compound  space group  case  method  result  lab value
Pd7PbP2  I4/mmm, No. 139  +1.2% biaxial strain in the (001) plane  r2SCAN  unit-cell parameter a 4.048 Å; c lattice constant 19.71 Å; crystal density 10.43 g/cm^3; ⟨dNN⟩ 2.516 Å; shortest bond length from Pb to its first coordination sphere 2.862 Å; first-shell Pb bond distance (max.) 2.952 Å  -
Ti2MoGe6  C222, No. 21  +1% biaxial strain in the (001) plane  r2SCAN  unit-cell parameter a 4.940 Å; lattice parameter b 8.573 Å; c lattice constant 6.687 Å; crystal density 7.359 g/cm^3; ⟨dNN⟩ 2.635 Å; shortest bond length from Mo to its first coordination sphere 2.649 Å  -
ZnAl2GeN4  I-42m, No. 121  -  PBEsol  unit-cell parameter a 4.464 Å; c lattice constant 8.733 Å; crystal density 4.733 g/cm^3; ⟨dNN⟩ 1.893 Å  -
TaNb6  I4/mmm  -  r2SCAN  unit-cell parameter a 3.303 Å; c lattice constant 23.14 Å; crystal density 9.716 g/cm^3; ⟨dNN⟩ 2.858 Å  -
CdCl2-type CoCl2  R-3m, No. 166  -  r2SCAN+rVV10  unit-cell parameter a 3.518 Å; c lattice constant 17.09 Å; crystal density 3.530 g/cm^3; ⟨dNN⟩ 2.426 Å; shortest Co–X distance (X any atom) 2.426 Å  a = 3.544 Å (CdCl2 type), density = 3.36 g/cm³ (hexagonal, 298 K)
Pt2NiAgCu8  P2/m, No. 10  -  PBEsol  unit-cell parameter a 5.181 Å; lattice parameter b 3.677 Å; c lattice constant 8.116 Å; crystal density 11.90 g/cm^3; ⟨dNN⟩ 2.499 Å; β angle of the conventional unit cell 106.0 degrees  -
Hg3ZnSe4  Amm2  -  PBEsol  unit-cell parameter a 4.244 Å; lattice parameter b 8.513 Å; c lattice constant 12.07 Å; crystal density 7.488 g/cm^3; ⟨dNN⟩ 2.556 Å  -
XeF4  I4/m, No. 87  at 8 GPa  HSE06+D3  unit-cell parameter a 5.198 Å; c lattice constant 4.749 Å; crystal density 5.365 g/cm^3; ⟨dNN⟩ 1.942 Å; shortest bond length from F to its first coordination sphere 1.942 Å; first-shell F bond distance (max.) 1.942 Å  XeF4 (solid, P21/c) at ambient pressure: density = 4.1 g/cm³ (monoclinic)
1T-TiTe2  P-3m1  -  r2SCAN+D3(BJ)  unit-cell parameter a 3.776 Å; c lattice constant 6.558 Å; crystal density 6.213 g/cm^3; ⟨dNN⟩ 2.761 Å; shortest bond length from Te to its first coordination sphere 2.761 Å; first-shell Te bond distance (max.) 2.761 Å  a = 3.782 Å (CdI2 type, X-ray diffraction), density = 6.34 g/cm³ (hexagonal)
InAl3P4  P-4m2  -  r2SCAN  unit-cell parameter a 3.941 Å; c lattice constant 11.16 Å; crystal density 3.061 g/cm^3; ⟨dNN⟩ 2.395 Å  -
Ba3Ag2Sb4  C2/m, No. 12  -  r2SCAN  unit-cell parameter a 12.75 Å; lattice parameter b 5.013 Å; c lattice constant 9.637 Å; crystal density 6.140 g/cm^3; ⟨dNN⟩ 3.033 Å; β angle of the conventional unit cell 101.9 degrees  -
Ni3In2Se2  R-3m  -  PBEsol  unit-cell parameter a 5.349 Å; c lattice constant 14.08 Å; crystal density 8.047 g/cm^3; ⟨dNN⟩ 2.405 Å; shortest bond length from Ni to its first coordination sphere 2.270 Å; first-shell Ni bond distance (max.) 2.270 Å  a = 5.414, c = 14.202 Å (293 K, X-ray diffraction)